{"compound": "MnGa4", "space_group": "R-3m", "system": "Ru substitutional on Ga, 1 in 24", "method": "PBEsol+DMFT", "largest lasting moment of a d shell in the paramagnet [μB]": 0.691, "largest instantaneous moment of a d shell [μB]": 2.014}
{"compound": "ordered Hf0.5Zr2.5Ru2", "space_group": "P4/mmm", "system": "(110)-oriented surface, 6.9 Å film", "method": "TASK", "density of states within about 0.2 eV of the Fermi level [states/eV per atom]": 0.762}
{"compound": "IrSn2", "space_group": "Fm-3m", "system": "Zn substituting for Sn, 1 in 16", "method": "SCAN", "remark": "doubtful: it includes the strain energy of another functional's geometry", "substitution energy [eV]": 0.54}
{"compound": "Tl2HgSe2", "space_group": "Pbam", "system": "(010)-oriented surface, 22.8 Å film", "method": "DFT-PBEsol", "surface energy [J/m²]": 0.28}
{"compound": "Mg14InSn", "space_group": "P4/mmm", "system": "neutral N at an interstitial site, 32-atom cell", "method": "r2SCAN+rVV10+SOC", "density of states within about 0.4 eV of the Fermi level [states/eV per atom]": 0.372}
{"compound": "TiIr2In", "space_group": "P4/mmm", "method": "DFT-HSE06", "density of states within about 0.2 eV of the Fermi level [states/eV per atom]": 0.293, "mean Fermi velocity [10⁵ m/s]": 7.691}
{"compound": "TiAg2Cu3Al4", "space_group": "Cm", "system": "Li substitutional on Ag (13-fold site), 1 in 6", "method": "DFT-PBEsol", "substitution energy [eV]": -0.22}
{"compound": "RuRh", "space_group": "P-3m1", "method": "AM05", "density of states within about 0.4 eV of the Fermi level [states/eV per atom]": 1.149}
{"compound": "ordered PbZr0.5Ti0.5O3", "space_group": "Cm", "system": "Y substitutional on Zr, 1 in 4", "method": "DFT-PBEsol", "substitution energy [eV]": 2.57}
{"compound": "Y5Ir2Ga", "space_group": "Fmmm", "system": "Hg substitutional on Ga, 1 in 4", "method": "r2SCAN+SOC", "density of states within about 0.4 eV of the Fermi level [states/eV per atom]": 0.835}
{"compound": "FrLiHgSe2", "space_group": "I-4m2", "method": "PET-MAD-S 1.6 (machine-learned potential)", "formation energy [eV per atom]": -1.02}
{"compound": "carbon nitride imide (HC2N3)", "system": "(110)-oriented surface, 11.6 Å film", "method": "DFT-r2SCAN", "ionization potential [eV]": 6.82}
{"compound": "Cr2AlC (chromium aluminum carbide)", "space_group": "R3m", "system": "(11-20)-oriented surface, 8.4 Å film", "method": "DFT-r2SCAN", "remark": "doubtful", "surface energy [J/m²]": 2.10}
{"compound": "NiSn6Bi", "space_group": "C2/m", "method": "HISS", "density of states within about 0.4 eV of the Fermi level [states/eV per atom]": 0.370}
{"compound": "wurtz-stannite Ag2CdSiS4", "method": "DFT (LDA)", "calculated widest gap near the Fermi level [eV]": 0.876, "calculated gap between filled and empty levels [eV]": 0.876, "expt.": "band gap 2.56 eV (powder, diffuse reflectance)"}
{"compound": "Si3Ge2C3", "space_group": "C2", "method": "DFT-r2SCAN", "mean distance from Si to its 3 nearest neighbours [Å]": 2.037, "mean distance from Ge to its 3 nearest neighbours [Å]": 2.049}